DFT results

ditantalum silicide in I4/mcm (+1.6% [110] uniaxial strain) was studied in MACE-MPA-0 (machine-learned potential), where its volume equals 16.3 Å³/atom. Within PET-OMat-S (machine-learned potential), MoCo3B2 in P6/mmm is found to have a volume of 9.7 Å³/atom. tantalum diarsenide in C2/m (biaxially strained by -1% in the (001) plane) was studied in PET-OMat-S+D3(BJ) (machine-learned potential), where its volume equals 17.4 Å³/atom. Within r²SCAN, Cd4Mg3S6Se in R3m is found to have a volume of 24.7 Å³/atom. CoIrGe2 in P21 (+0.8% [001] uniaxial strain) was studied in r²SCAN, where its volume equals 13.8 Å³/atom. NbWRu2Co2 in Imm2 was studied in r²SCAN, where its volume equals 13.9 Å³/atom. Within r²SCAN, BiNbO4 in C2/c (+0.75% biaxial strain in the (010) plane) is found to have a volume of 13.3 Å³/atom. Measurements on unstrained BiNbO4 (P-1) find a volume of 13.55 Å³/atom (diffraction). CaAuAl4Ge2 in R-3m was studied in GGA-PBEsol, where its volume equals 20.0 Å³/atom. Within GGA-PBEsol, BaSF6 in C2 is found to have a volume of 15.8 Å³/atom. Within GGA-PBEsol, Zr2IrNiGe4 in Pm (+1.5% [001] uniaxial strain) is found to have a volume of 16.9 Å³/atom. Within PET-OMat-S (machine-learned potential), dimanganese nitride in Pnnm is found to have a volume of 9.8 Å³/atom. Within MACE-MPA-0 (machine-learned potential), ordered BeGeP0.5Sb0.5As in P1 (P1 ordering, 58% unlike pairs) is found to have a volume of 20.8 Å³/atom.